Computed values

Experiment gives Sr2(VO)3(SeO3)5 (Pnma) a volume of 14.57 Å³/atom (293 K, diffraction). We ran r²SCAN on Sr2(VO)3(SeO3)5 [Pnma] and found that its volume is 14.5 Å³/atom.

Experimentally, HfZn2 (Fd-3m) has a volume of 16.34 Å³/atom (diffraction). When C15 HfZn2 [Fd-3m] is calculated with r²SCAN+rVV10, the volume is 15.9 Å³/atom.

Experimentally, Fe2(SeO3)3 (P63/m) has a volume of 14.04 Å³/atom (293 K, diffraction). When Fe2(SeO3)3 [P6_3/m] is calculated with revPBE, the volume is 16.4 Å³/atom.

In the lab, Ni2MnIn (Fm-3m) shows a volume of 13.96 Å³/atom (diffraction). When Ni2MnIn [Fm-3m] is calculated with AM05, the volume is 13.2 Å³/atom.

Measurements on HgSb4S8 (C2/c) find a volume of 24.06 Å³/atom (diffraction). When HgSb4S8 [C2/c] is calculated with revPBE (remark: it relaxed far from the starting structure), the volume is 37.2 Å³/atom.

Experiment gives BP (F-43m) a volume of 11.77 Å³/atom (diffraction). We ran revTPSS on zincblende BP [F-43m] and found that its volume is 11.6 Å³/atom.

Experimentally, Sn2S3 (Pnma) has a volume of 23.34 Å³/atom (diffraction). When ottemannite Sn2S3 [Pnma] is calculated with PBE0, the volume is 25.2 Å³/atom.

As measured, HoPt3 (Pm-3m) has a volume of 16.78 Å³/atom (diffraction). We ran rev-vdW-DF2 on HoPt3 [Pm-3m] and found that its volume is 17.0 Å³/atom.

In the lab, K3Ta2AsSe11 (Cc) shows a volume of 27.78 Å³/atom (diffraction). We ran GGA-PBE on K3Ta2AsSe11 [Cc] and found that its volume is 30.1 Å³/atom.

When Tl4Nb2S11 (P-1) is measured, the volume is 25.44 Å³/atom (diffraction). We ran GGA-PBE on Tl4Nb2S11 [P-1] and found that its volume is 28.4 Å³/atom.

We ran r²SCAN+rVV10 on Ba3ThSe7 [Imm2] and found that its volume is 31.5 Å³/atom.

Measurements on NaAlGe (P4/nmm) find a volume of 21.46 Å³/atom (diffraction). When NaAlGe [P4/nmm] is calculated with r²SCANh, the volume is 21.1 Å³/atom.

In the lab, BiVO4 (I41/amd) shows a volume of 14.63 Å³/atom (diffraction). When dreyerite (BiVO4) is calculated with r²SCAN+rVV10, the volume is 14.2 Å³/atom.

When BeAl6O10 [P2_1/c] is calculated with DFT-LDA, the volume is 8.5 Å³/atom.

In experiments on MnAs (Pnma), the volume is 16.73 Å³/atom (diffraction). We ran OFR2 on alpha-MnAs and found that its volume is 15.8 Å³/atom.

When TiTe2 (P-3m1) is measured, the volume is 26.76 Å³/atom (diffraction). We ran r²SCAN on 1T-TiTe2 and found that its volume is 28.8 Å³/atom.

In experiments on K2Ti6O13 (C2/m), the volume is 12.73 Å³/atom (diffraction). When jeppeite (K2Ti6O13) [C2/m] is calculated with revPBE+D3, the volume is 12.8 Å³/atom.

When SrC2 (I4/mmm) is measured, the volume is 19.09 Å³/atom (diffraction). We ran LAK on tetragonal SrC2 and found that its volume is 19.4 Å³/atom.

As measured, Tl (P63/mmc) has a volume of 28.04 Å³/atom (5 K, diffraction). We ran PBE+D3 on Tl [P63/mmc] and found that its volume is 29.6 Å³/atom.

As measured, MnF2 (P42/mnm) has a volume of 13.10 Å³/atom (diffraction). When rutile MnF2 [P42/mnm] is calculated with PBE0, the volume is 13.2 Å³/atom.

Experimentally, Pd2MnSn (Fm-3m) has a volume of 16.25 Å³/atom (diffraction). When L21 Pd2MnSn is calculated with rev-vdW-DF2, the volume is 16.2 Å³/atom.

As measured, BaMnO3 (P63/mmc) has a volume of 13.03 Å³/atom (diffraction). We ran RPBE on BaMnO3 [P6_3mc] and found that its volume is 14.6 Å³/atom.

We ran GGA-PBE on CaC2-type LuC2 [I4/mmm] and found that its volume is 12.8 Å³/atom.

Experiment gives AuGa2 (Fm-3m) a volume of 18.57 Å³/atom (diffraction). We ran PBEsol, at 300 K with vibrations, on the crystal relaxed again in that on AuGa2 [Fm-3m] and found that its volume is 19.0 Å³/atom.